{"formula": "O1-NiO2", "xc": "PET-OMat-S+D3(BJ) (machine-learned potential)", "volume per atom [A^3/atom]": 10}
{"formula": "Sn6Ge3PbSi2", "sg": "C2", "xc": "PET-OMAD-S (machine-learned potential)", "volume per atom [A^3/atom]": 29}
{"formula": "TiSnS4", "sg": "Imma", "xc": "MACE-MPA-0+D3(BJ) (machine-learned potential)", "volume per atom [A^3/atom]": 21}
{"formula": "PtPdSi2", "sg": "Pmc21", "xc": "MACE-MPA-0 (machine-learned potential)", "volume per atom [A^3/atom]": 15}
{"formula": "CuO", "sg": "P42/mmc", "experiment": "CuO (C2/c): volume 9.85 Å³/atom (diffraction)", "xc": "DFT (PBE)", "volume per atom [A^3/atom]": 11}
{"formula": "InAlAsSb", "sg": "P3m1", "xc": "DFT (PBEsol)", "volume per atom [A^3/atom]": 28}
{"formula": "Al2SbAs", "sg": "P-4m2", "xc": "r2SCAN meta-GGA", "volume per atom [A^3/atom]": 26}
{"formula": "ZrTa2C3", "sg": "Immm", "xc": "SevenNet-0 (machine-learned potential)", "volume per atom [A^3/atom]": 12}
{"formula": "Cd2ZnS2Se", "sg": "Imm2", "xc": "DFT (PBEsol)", "volume per atom [A^3/atom]": 24}
{"formula": "Ga8P6AsSb", "sg": "Cm", "xc": "DFT (PBE)", "volume per atom [A^3/atom]": 22}
{"formula": "HfTiSi2", "sg": "Pmn21", "xc": "PET-OMat-S (machine-learned potential)", "volume per atom [A^3/atom]": 16}
{"formula": "In2Al8P5SbAs4", "sg": "Cm", "xc": "DFT (PBE)", "volume per atom [A^3/atom]": 24}
{"formula": "PbSb2O6", "sg": "P-31m", "experiment": "volume 14.54 Å³/atom (diffraction)", "xc": "DFT (PBEsol)", "volume per atom [A^3/atom]": 15}
{"formula": "MoAu5", "sg": "P-3m1", "xc": "EAM (force field)", "volume per atom [A^3/atom]": 17}
{"formula": "CdHg4ZnSe3Te3", "sg": "Cm", "xc": "r2SCAN meta-GGA", "volume per atom [A^3/atom]": 31}
{"formula": "In3GaPSb3", "sg": "Pmm2", "xc": "DFT-LDA", "volume per atom [A^3/atom]": 29}